Computed values

formula & space group & case & theory & remark & result & observed \\
\hline
half-Heusler PtYSb & - & - & RPBE & - & lattice parameter along the a axis 6.669 Å & a = 6.532 Å (powder) \\
huntite-type GdFe$_{3}$B$_{4}$O$_{12}$ & - & - & HSE06+D3, Reuss's bound, as under hydrostatic pressure & - & bulk modulus B 178 GPa & - \\
CdCl2 & R-3m & - & SCAN & - & theoretical electronic band gap 4.2 eV & band gap 6.4 eV (single crystal, near-normal-incidence reflectance) \\
perovskite ZrBaS$_{3}$ & - & - & r2SCAN+rVV10 & - & E$_{coh}$ 5.65 eV per atom & - \\
chalcopyrite ZnGeP2 & I-42d & - & r2SCAN, harmonic & without LO-TO splitting & highest optical phonon frequency at Γ 394 1/cm & highest zone-centre phonon 399 cm⁻¹ (optical phonon spectroscopy) \\
CuSiO$_{3}$·H$_{2}$O dioptase & - & - & HSE06 & - & bulk modulus B 98 GPa & - \\
InI & Cmcm & on the r2SCAN+rVV10 structure & RPA & - & E$_{coh}$ 2.38 eV per atom & cohesive energy 2.35 eV per atom \\
D022 Pt$_{3}$V & I4/mmm & - & rVV10 & in its own antiferromagnetic order & net magnetic moment μ 0.0 μB/atom & saturation moment per atom 0.025 μB (4.2 K, high-field magnetization to 150 kOe) \\